| crystal | symmetry | system | functional | remark | result | lab value |
|---|---|---|---|---|---|---|
| Dy2Rh3Si | R-3m | - | r2SCAN meta-GGA | - | shear modulus 60 GPa; Young's modulus 160 GPa | - |
| SrAu11In | C2/m | - | r2SCAN meta-GGA | - | adsorption energy of COOH less that of HCOO by r2SCAN 0.688 eV | - |
| KNbS2 | P63/mmc | - | r2SCAN meta-GGA | - | energy of formation -1.4 eV per atom | - |
| 1T-titanium(IV) telluride | - | - | rev-vdW-DF2 | - | volume 27 Å³ per atom | volume = 26.76 Å³/atom (diffraction) |
| Fe6GaAl5 | Cmmm | - | r2SCAN meta-GGA | - | largest atomic moment 2.49 μB; magnetisation 0.00 T; size of the spin polarisation at Fermi level 0.00 %; lead of parallel spins over the best other order -121 meV per magnetic atom | - |
| PdAuIn2 | Fm-3m | - | r2SCAN meta-GGA | - | volume 19 Å³ per atom | - |
| AuSbTe | C2/c | - | r²SCAN+rVV10 | - | surface energy of the lowest termination of the easiest face 0.40 J/m² | - |
| (010)-oriented Sc3Ni2 surface | P-1 | non-spin-polarized | r2SCAN meta-GGA | - | surface energy 1.3 J/m² | - |
| RbSnTe3 | P-1 | - | HSE06 hybrid DFT | - | calculated band gap 1.4 eV | - |
| BaDy2Te4 | Pnma | - | r2SCAN meta-GGA | - | bulk modulus 43 GPa | - |
| Zn2SeS | P-4m2 | - | r²SCAN+rVV10 | - | calculated least direct gap 2.17 eV | - |
| Hf6C5H | C2/m | non-spin-polarized | r2SCAN meta-GGA | - | volume 13 Å³ per atom | - |
| (100)-oriented CsK4Bi4 surface | C2/m | - | r²SCAN+rVV10 | - | surface energy 0.2 J/m² | - |
| yttrium(III) nitride | F-43m | - | r2SCAN meta-GGA | - | density 4.67 g/cm³; energy above competing phases 295 meV/atom; cohesive energy 6.12 eV/atom | YN (Fm-3m): cohesive energy = 1197 kJ/mol (heats of formation); YN (phase not stated): density = 5.9 g/cm³ (theoretical density, cubic) |
| Hf2CoCuGe2 | P3m1 | - | r2SCAN meta-GGA | - | shear modulus 91 GPa; Young's modulus 227 GPa | - |
| HgCd4Te5 | I-4m2 | neutral Te vacancy, Te-rich | r²SCAN+rVV10 | - | defect formation energy 1.9 eV | - |
| (105)-oriented Sc2HfN surface | Immm | - | r²SCAN+rVV10 | - | surface energy 1.7 J/m² | - |
| Er5Sc2Pd2Te2 | Imm2 | - | r2SCAN meta-GGA | - | shear modulus 32 GPa; Young's modulus 85 GPa | - |
| (011)-oriented Ag2SiTe3 surface | Imm2 | - | r²SCAN+rVV10 | - | surface energy 0.4 J/m² | - |
| Rb3BP2 | C2/c | - | r²SCAN+rVV10 | - | net moment 0.0 μB per atom | - |
| Ca3FeAlHf2SiO12 | I-42d | - | r²SCAN+U | - | calculated least direct gap 3.35 eV | - |
| Hg4CdTeSe4 | I-4 | - | HSE06 hybrid DFT | - | volume 30 Å³ per atom | - |
| Tm2TeS2 | Immm | - | HSE06 hybrid DFT | without spin-orbit coupling | complexity factor of the holes in HSE06 1.7; hole mass in HSE06, in the lightest direction 0.17 mₑ; hole mass in HSE06, in the heaviest direction 1.44 mₑ; least vertical distance from the holes' band to the next, near its edge, in HSE06 0.20 eV; assured complexity factor of the holes in HSE06 1.5; assured density-of-states mass of the holes in HSE06 0.53 mₑ | - |
| tantalum digermanide | P6222 | - | DFT-LDA | - | density 11.68 g/cm³; energy above competing phases -73 meV/atom; states at Fermi level 0.42 per eV per atom | density = 11.392 g/cm³ (CrSi2 type, X-ray density) |